compound & space group & system & method & remark & result & experiment \\
\hline
ScRh$_{16}$Pt$_{7}$ & #8 & - & r2SCAN meta-GGA & - & net magnetic moment μ 0.00 μ_B/atom & - \\
orthorhombic distrontium silicide & - & - & r2SCAN meta-GGA & - & density 3.37 g/cm3; energy above the lowest-energy combination of other phases -35 meV atom⁻¹; cohesive energy E$_{c}$ 3.22 eV atom⁻¹ & - \\
Cu3Co3Te2O12 & I213 & (100) surface & r²SCAN+U & - & surface energy per unit area 1.44 J/m² & - \\
rosiaite-type strontium metaantimonate & - & - & HSE06 hybrid DFT & - & theoretical lowest direct bandgap 5.06 eV; theoretical fundamental gap including spin–orbit effects 4.83 eV & band gap = 5.0 eV (powder, optical) \\
Na$_{2}$Cu$_{5}$Si$_{4}$O$_{14}$ & #2 & - & r2SCAN meta-GGA & - & density 3.88 g/cm3; energy above the lowest-energy combination of other phases 29 meV atom⁻¹; cohesive energy E$_{c}$ 5.19 eV atom⁻¹ & - \\
Zr$_{5}$BSb$_{3}$(10$\bar{1}$0) & #193 & - & RPBE & - & H adsorption energy (RPBE) -0.721 eV & - \\
Y4RhGa3 & Pmm2 & - & r2SCAN meta-GGA & - & elongation of the equilibrium morphology 1.03; Wulff shape flatness 1.22; weighted surface energy of the Wulff shape 1.089 J/m²; formation energy of a 5-nanometer particle -0.544 eV atom⁻¹; Wadell sphericity of the Wulff polyhedron 0.91 & - \\
CsCl-type TiFe & - & dilute Y solute & r2SCAN meta-GGA & - & solution energy of Y on the Ti site 2.31 eV; ΔH$_{sol}$(Y on Ti site) at saturation 2.31 eV; volume change per Y atom substituting for Ti 9.9 Å^3; Y–vacancy binding energy for Y on the Ti site 0.46 eV & - \\
AlSbI$_{6}$(11$\bar{1}$) & #11 & - & r²SCAN+rVV10 & perhaps lowered by a distortion & surface energy per unit area 0.01 J/m² & - \\
AgZn$_{3}$InS$_{5}$ & #1 & neutral V$_{S}$ defect, S-rich & r2SCAN meta-GGA & - & defect formation enthalpy ΔH$_{f}$ 2.51 eV & - \\
Hf$_{2}$Co$_{3}$Ni$_{4}$(20$\bar{1}$) & #12 & slab: large & r2SCAN meta-GGA & - & E$_{ads}$(F) from r2SCAN -2.731 eV & - \\
CuCdAlTe$_{3}$ & #8 & - & r²SCAN+rVV10 & - & ionisation energy of a hydrogen-like donor 15.9 meV; effective donor Bohr radius a$_{D}$ 42.5 Å; static permittivity ε$_{s}$ in the screened Coulomb potential of a point charge 10.6 & - \\